According to Stillinger-Weber (force field), HgZn3TeS3 (space group Cm, monoclinic) has a volume of 23 Å³/atom.
According to PBEsol, zinc-blende copper(I) bromide has a volume of 22 Å³/atom. Measurements on CuBr (F-43m) find a volume of 23.03 Å³/atom (diffraction).
At the BEEF-vdW level, RbCl2 (space group C2/m, monoclinic) shows a volume of 38 Å³/atom.
At the r2SCAN+D3(BJ) level, V3GaO8 (space group Cm, monoclinic) ([010] axis strained uniaxially by -2.4%) shows a volume of 11 Å³/atom.
At the HSE06 level, SrCaAu2Ga2 (space group P-3m1) shows a volume of 24 Å³/atom.
According to HSE06, TiSiC2 (space group P3m1, trigonal) (at a pressure of 3 GPa) has a volume of 11 Å³/atom.
According to MACE-MPA-0+D3(BJ) (machine-learned potential), arsenic triselenide (space group C2/m, monoclinic) ([010] axis strained uniaxially by -0.5%) has a volume of 24 Å³/atom. In experiments on unstrained As2Se3 (C2/m), the volume is 23.13 Å³/atom (diffraction).
According to r2SCAN+D3(BJ), CaSbS2Br (space group C2/m, monoclinic) has a volume of 27 Å³/atom.
According to SCAN, CaPdRuGe2 (space group I-4m2, tetragonal) has a volume of 18 Å³/atom.
At the MS1 level, Cd2PbS2Te (space group P3m1, trigonal) shows a volume of 32 Å³/atom.
At the r2SCAN level, NbAsS (space group Immm, orthorhombic) ([001] axis strained uniaxially by -1.5%) shows a volume of 18 Å³/atom.
At the HSE06 level, ZnS (space group R3m) shows a volume of 20 Å³/atom. Experimentally, ZnS (P63mc) has a volume of 19.81 Å³/atom (diffraction).
According to r2SCAN, Ga4P3As (space group R-3m) has a volume of 17 Å³/atom.
At the SCAN level, chalcopyrite zinc germanium phosphide (-1.5% (001) biaxial strain) shows a volume of 19 Å³/atom. Experiment gives unstrained ZnGeP2 (I-42d) a volume of 20.05 Å³/atom (diffraction).
At the PBEsol level, ordered Sn0.5Ge0.5 (space group P-6m2, hexagonal) ([0001] axis strained uniaxially by +1.5%) shows a volume of 29 Å³/atom.
At the PET-OMat-S (machine-learned potential) level, Ti3RhAl3Sn2 (space group P-62m, hexagonal) shows a volume of 18 Å³/atom.
According to PBEsol, Y2NBi (space group P4/nmm, tetragonal) (+2% (110) biaxial strain) has a volume of 23 Å³/atom.
According to EAM (force field), ordered W0.75Mo0.25Ta2 (space group Immm, orthorhombic) (at a pressure of 16 GPa) has a volume of 16 Å³/atom.
At the PBEsol level, Ga3AlP3Sb (space group R3m, rhombohedral) shows a volume of 22 Å³/atom.
At the PBEsol level, alpha-quartz silica (space group P3221, trigonal) (at a pressure of 3 GPa) shows a volume of 12 Å³/atom. In the lab, SiO2 (P3221) at ambient pressure shows a volume of 12.54 Å³/atom (diffraction).
According to PBEsol, LaZrTaO6 (space group P42nm, tetragonal) has a volume of 14 Å³/atom.
At the SevenNet-l3i5 (machine-learned potential) level, BeCdO2 (space group P-4m2) shows a volume of 11 Å³/atom.
At the HSE06 level, ordered Hf0.5Zr1.5Pt (space group P4mm, tetragonal) shows a volume of 20 Å³/atom.
At the PET-OMat-S (machine-learned potential) level, Nb2GaC (space group R3m) shows a volume of 15 Å³/atom.